Calculated properties

| Crystal | Space group | Case | Theory | Remark | Result | experiment |
|---|---|---|---|---|---|---|
| pyrochroite H2MnO2 | - | - | rev-vdW-DF2 | not the ground state | net moment 1.00 μB/atom | - |
| Cs4ZnCl6 | Im-3m | at 1.5 GPa | DFT (PBE) | - | calculated smallest direct gap 4.017 eV | - |
| Ga3PAs2 | Imm2, no. 44 | - | DFT (PBEsol) | - | energy of formation -0.34 eV/atom | - |
| Sn2GeSiO8 | Cmmm, no. 65 | [010] axis strained uniaxially by +0.75% | DFT (PBEsol) | - | energy relative to the unstrained cell 0.662 meV/atom; uniaxial stress, positive in tension 3.182 GPa | - |
| CdPbSSe | R3m, no. 160 | +2% (11-20) biaxial strain | DFT (PBEsol) | - | energy relative to the unstrained cell 5.239 meV/atom; mean in-plane stress, positive in tension 1.823 GPa | - |
| GaSb | Pa-3, no. 205 | - | PBE+D3(BJ) | doubtful: it includes the strain energy of another functional's geometry | energy of formation -0.04 eV/atom | GaSb (F-43m): formation enthalpy -41.8 kJ/mol (298 K) |
| Ti2Si3C5 | P3m1, no. 156 | [0001] axis strained uniaxially by +1% | r2SCAN meta-GGA | - | calculated band gap 1.38 eV | - |
| Sc2MgO4 | Fd-3m, no. 227 | - | B3LYP | - | calculated smallest direct gap 5.984 eV | - |
| PbNi3Ti4O12 | Im-3 | - | PBE+U | - | largest spin moment on one atom 1.780 μB | - |
| MnSr2OF6 | Cc, no. 9 | - | PBE+U | - | largest spin moment on one atom 2.990 μB | - |
| MgZn2O3 | Imm2 | -1.2% uniaxial strain along [001] | DFT (PBEsol) | without LO-TO splitting | top optical phonon 544 cm-1 | - |
| Ge2Sn | P3m1 | -0.75% biaxial strain in the (0001) plane | DFT-LDA | - | density of states within about 0.4 eV of the Fermi level 0.156 states/eV per atom | - |
| Mg6S5Se | P3m1, no. 156 | +1% (10-10) biaxial strain | DFT (PBEsol) | - | volume 23.3 Å³/atom | - |
| ZnScInO4 | R3m, no. 160 | +1.6% (11-20) biaxial strain | DFT (PBEsol) | - | strain normal to the (11-20) plane -1.540 % | - |
| ZrHfCSe | R3m, no. 160 | -2.4% (0001) biaxial strain | DFT (PBE) | doubtful: it includes the strain energy of another functional's geometry | energy relative to the unstrained cell 35.93 meV/atom | - |
| Si2Al3 | Immm | - | SevenNet-0 (machine-learned potential) | doubtful: it relaxed to a cell whose proportions differ from the given one's by over 8% | volume 15.8 Å³/atom | - |
| Ta2CuAgS6 | Cmmm, no. 65 | - | PET-MAD-S 1.6 (machine-learned potential) | - | lowest optical phonon at the zone centre (negative if imaginary) -118.6 cm⁻¹ | - |
| Ti2PbCaS6 | P4/mmm, no. 123 | - | DFT (PBEsol) | - | density of states within about 0.2 eV of the Fermi level 0.293 states/eV per atom | - |
| ZnCdTe2 | Pmn21, no. 31 | - | HSE06@PBE | - | calculated smallest direct gap 1.458 eV | - |
| WMo2N3 | C2/m | - | r2SCAN meta-GGA | - | volume 10.0 Å³/atom | - |
| CsRbBi2F8 | P2/m | -0.5% biaxial strain in the (010) plane | DFT (PBEsol) | - | lattice constant a 7.207 Å; lattice constant b 4.193 Å; lattice constant c 7.837 Å; density 5.810 g/cm³; mean distance to the nearest neighbour 2.399 Å; shortest distance from F to its first shell of neighbours 2.228 Å | - |
| CdCs2S2O6 | R-3m, no. 166 | external pressure of 3 GPa | HSE06@PBE | - | calculated band gap 5.12 eV | - |
| GeSi3O8 | Cmmm, no. 65 | - | WC | - | calculated smallest direct gap 3.846 eV | - |
| ZnCdSe2 | P3m1, no. 156 | +0.5% (0001) biaxial strain | mBJ | - | calculated band gap 2.18 eV | unstrained ZnCdSe2 (alloy, F-43m): band gap 2.1 eV (experimental value quoted from Adachi's 2009 compilation) |